Calculated properties

Calculations on F6FeLiRb2 (space group Fm-3m, No. 225) with r2SCAN yield a magnetization M of 0.0 μ_B/atom.
With r2SCAN, we obtain for C2N4Sr3Te (space group P-3m1, No. 164) a calculated minimum direct band gap of 1.36 eV.
Calculations on TiPtBe2 (space group Fm-3m) with r2SCAN yield a maximum atomic magnetic moment μ_max of 0.24 μB, a μ_0M_s of 0.00 T, an absolute value of the spin polarization at E_F of 0.0 % and a FM stabilisation energy against the most favourable competing order of -3.5 meV per magnetic atom.
With r2SCAN, we obtain for B2CCo2La (space group I4/mmm, No. 139) a maximum atomic magnetic moment μ_max of 1.21 μB, a μ_0M_s of 0.00 T, an absolute value of the spin polarization at E_F of 0.0 % and a FM stabilisation energy against the most favourable competing order of -43 meV per magnetic atom.
When RbClO4 (Pnma) is measured, the volume is 16.82 Å³/atom (diffraction). With rev-vdW-DF2, we obtain for RbClO4 (space group Cmcm) a cell volume per atom of 18 Å^3/atom.
In the lab, Ag2S4SiSr (tetragonal, I-42m) shows a density of 4.379 g/cm³ (X-ray density). Calculations on Ag2S4SiSr (space group I222, No. 23) with r2SCAN yield a calculated density of 4.34 g/cm^3, an energy relative to competing phases of -15 meV/atom and a cohesive energy of the solid of 4.02 eV/atom.
With PBE, we obtain for AuIrSb2Sc2 (space group I-42d, No. 122) a magnetization M of 0.0 μ_B/atom.
Calculations on GeO4Re (space group P2/c, No. 13) with r2SCAN yield a cell volume per atom of 10 Å^3/atom.
With HSE06, we obtain for FeMn2Te3 (space group Pmmn, No. 59) a calculated minimum direct band gap of 2.20 eV.
With r2SCAN+rVV10, we obtain for AsTe5W3 (space group C2/m, No. 12) a heat of formation of -0.1 eV/atom.
With HSE06, we obtain for In2KNaTe4 (space group I-4, No. 82) a calculated energy band gap of 2.0 eV.
Calculations on PdPtS2 (space group Pmmm, No. 47) with rev-vdW-DF2 yield a cell volume per atom of 19 Å^3/atom.